[MACE-MPA-0 (machine-learned potential)] Mg₄SiGeO₈ in F4̄3m, no. 216: volume = 10 Å³ per atom
[r2SCAN] ordered Sn₀.₂₅Si₀.₂₅Ge₀.₅ in P3m1, no. 156, at 3 GPa: volume = 24 Å³ per atom
[MACE-MPA-0 (machine-learned potential)] Hf3TiCN3 in Amm2: volume = 11 Å³ per atom
[rVV10] AgZn2Al in I-4m2: volume = 16 Å³ per atom
[vdW-DF2] LaPt2Al in R-3m: volume = 23 Å³ per atom
[SOGGA] Sc₄In₂N in I4/mmm, no. 139: volume = 20 Å³ per atom
[PBEsol+D3] InAlPSb in Pmm2, no. 25, at 3 GPa: volume = 25 Å³ per atom
[BEEF-vdW] Zr2PdSi2 in Immm: volume = 17 Å³ per atom
[PBEsol] AlZn₃ in R3̄m, no. 166, (0001) biaxial strain, ε = -3%: volume = 15 Å³ per atom
[SevenNet-0 (machine-learned potential)] InHfF₅ in Imm2, no. 44 (remark: doubtful): volume = 22 Å³ per atom
[PBEsol] MoSiC2 in P3m1: volume = 11 Å³ per atom
[SevenNet-0 (machine-learned potential)] SrBaSi in P4₂/mmc, no. 131: volume = 40 Å³ per atom
[HSE06] ordered Rb₀.₅K₀.₅Br in Fm3̄m, no. 225: volume = 34 Å³ per atom
[HSE06] Ba₂BiSbO₅ in P2₁, no. 4: volume = 18 Å³ per atom
[HSE06] Cs₂KOBr in P4/mmm, no. 123: volume = 36 Å³ per atom
[PBEsol] Hf₅Ga₂C₃ in R3̄m, no. 166, at 8 GPa: volume = 15 Å³ per atom
[r2SCAN+D3(BJ)-ATM] β-Ge₃N₄: volume = 12 Å³ per atom
[r2SCAN] GaAl2B2P5 in Imm2: volume = 17 Å³ per atom
[HSE06] SrMgPdZn in R3m: volume = 25 Å³ per atom
[r2SCAN] Pb₃ZnS₃Se in P3m1, no. 156: volume = 31 Å³ per atom
[r2SCAN+D3(BJ)] ZrSn2S3Se3 in P3m1, +1% biaxial strain in the (0001) plane: volume = 25 Å³ per atom
[LDA] NbP₂ in C2/m, no. 12: volume = 15 Å³ per atom
[LDA] Ti₄AuAsC₂ in P6̄m2, no. 187: volume = 13 Å³ per atom
[BEEF-vdW] orthorhombic perovskite LaGaO₃: volume = 12 Å³ per atom [expt.: volume 11.74 Å³/atom (diffraction)]
[r2SCAN] Ta₃MoSi₂ in Fmm2, no. 42: volume = 16 Å³ per atom
[r2SCAN+rVV10] LaIrP in I41md: volume = 20 Å³ per atom
[HISS] In2Al2NP3 in Amm2: volume = 20 Å³ per atom
[PBEsol] Sc₄As₃Se in Cmmm, no. 65: volume = 20 Å³ per atom
[HSEsol] Cr2Mn3Al in P4/mmm, +3% biaxial strain in the (001) plane: volume = 11 Å³ per atom
[LDA] In₄NAs₃ in P3m1, no. 156, at 4.5 GPa: volume = 23 Å³ per atom
[HSE06] NbMnFeSn in F4̄3m, no. 216: volume = 14 Å³ per atom
[HSE06] K₂AgIrH₆ in P3̄m1, no. 164: volume = 16 Å³ per atom